DFT results

PET-OMat-S (machine-learned potential) predicts that CoCuAl3 [P3m1] has a bulk modulus of 120 GPa.
GGA-PBEsol predicts that Cs2GeH6 [Fm-3m] has a harmonic average of the effective mass of holes over crystal directions of 1.306 m_e, an arithmetic mean of the Voigt and Reuss shear moduli of 9.35 GPa, a Young's modulus E in the Hill approximation of 23.94 GPa, a stiffness matrix element C11 of 29.52 GPa and a stiffness matrix element C12 of 12.41 GPa.
GGA-PBEsol predicts that Al3RhCo2 [#164] has a mass density of 6.992 g/cc, an average nearest-neighbour interatomic distance of 2.458 Å, a unit cell dimension a of 4.066 Å, a lattice constant c of 5.004 Å, an average distance from Co to its 8 nearest neighbors of 2.487 Å and an average distance from Rh to its 8 nearest neighbors of 2.509 Å.
GGA-PBEsol gives spinel cadmium aluminate [#227] an arithmetic mean of the Voigt and Reuss shear moduli of 68.63 GPa, a Young's modulus E in the Hill approximation of 183.4 GPa, a stiffness matrix element C11 of 239.3 GPa, a stiffness matrix element C12 of 160.4 GPa and a stiffness matrix element C44 of 99.43 GPa.
WC gives Nb3Sb [Pm-3n] (at 9 GPa) a volume of 17.2 Å³/atom. As measured, Nb3Sb (Pm-3n) at ambient pressure has a volume of 18.19 Å³/atom (diffraction).
bond-order (force field) predicts that wurtzite cadmium telluride has a volume of 34.1 Å³/atom. In experiments on CdTe (F-43m), the volume is 34.01 Å³/atom (diffraction).
PET-OMAD-S (machine-learned potential) gives LiYS2 [R-3m] a volume of 19.6 Å³/atom.
GGA-PBEsol predicts that KBi2 [Fd-3m] has a volume of 34.7 Å³/atom.
GGA-PBEsol gives full-Heusler Ga2RhLi (remark: without LO-TO splitting) a highest optical phonon frequency at Γ of 396 cm⁻¹.
GGA-PBEsol gives AlIn2N3 [#164] (-1.2% uniaxial strain along [0001]) a longitudinal acoustic velocity (polycrystalline average) of 7.023 km/s, a polycrystalline transverse sound velocity of 4.014 km/s and a Debye temperature from elastic constants of 595.8 K.
GGA-PBEsol predicts that NaCl-type sodium iodide has a longitudinal acoustic velocity (polycrystalline average) of 2.779 km/s, a polycrystalline transverse sound velocity of 1.553 km/s and a Debye temperature from elastic constants of 160.6 K. In experiments on it, the longitudinal speed of sound is 2.72 km/s (298 K), the transverse speed of sound is 1.518 km/s (NaCl structure, polycrystal, derived from elastic constants and density, VRH average) and the Debye temperature is 167.5 K (NaCl structure, from elastic constants, near 0 K).
PET-MAD-S 1.6 (machine-learned potential) predicts that FeAs2 [Pnnm] (-3% uniaxial strain along [100]) has a mean κ_lat (T = 300 K) of 42.11 W/mK and an average κ_L at room temperature (isotopically pure) of 42.48 W/mK.
PET-OMat-S (machine-learned potential) predicts that fluorite-type niobium dihydride (+2.4% uniaxial strain along [001], other dimensions held) (remark: without LO-TO splitting) has a highest optical phonon frequency at Γ of 1264 cm⁻¹.
revTPSS predicts that magnesium orthosilicate (Mg2SiO4) [#227] (at 7.5 GPa) has a conduction-band effective mass of 0.38 m_e.
r²SCAN predicts that CdAu [#194] (on the lattice of AuSn) (remark: without LO-TO splitting) has a highest optical phonon frequency at Γ of 141 cm⁻¹.
optB88-vdW gives InRb [#227] (remark: doubtful) a D(E) averaged from about 0.2 eV below to about 0.2 eV above E_F of 0.232 states/eV per atom.